First-principles data

As measured, Ta2O5 (phase not stated) has a band gap of 3.9 eV. PBE0@PBE predicts that ditantalum pentoxide (Pmmn, #59) has a computed band gap of 4.76 eV. SevenNet-0 (machine-learned potential) predicts that Al2GaInO6 (Cm, #8) has a formation energy of -2.36 eV/atom. DFT-PBE gives SiGe7 (Pmm2, #25) a density of 4.745 g/cm³, a mean distance to the nearest neighbour of 2.463 Å, a lattice constant a of 4.042 Å, a lattice constant b of 13.30 Å, a lattice constant c of 6.984 Å and a mean distance from the Si site to its 4 nearest neighbours of 2.440 Å. DFT-PBEsol predicts that potassium tetrafluoroargentate(II) (I4/mmm, #139) (biaxial ε_∥ = +0.75%, (110) plane) has a density of states within about 0.2 eV of the Fermi level of 0.391 states/eV per atom, an energy relative to the unstrained cell of 0.147 meV/atom and a mean in-plane stress, positive in tension of 0.306 GPa. When unstrained CsO3Cl (R3m) is measured, the volume is 19.67 Å³/atom (298 K, diffraction). PET-OMat-S (machine-learned potential) predicts that CsO3Cl (Pnma, #62) (biaxial ε_∥ = +3.6%, (001) plane) has a volume of 25.2 Å³/atom. DFT-PBE predicts that Pb3S2Se (I4/mmm, #139) has an elastic Debye temperature of 211.3 K. PET-OMAD-S (machine-learned potential) gives FeHfSe (F-43m, #216) (under uniaxial strain of -1.2% in the [111] direction) a volume of 15.8 Å³/atom. SevenNet-0 (machine-learned potential) predicts that RuCo2Cu (Cm) has a bulk modulus of 183 GPa.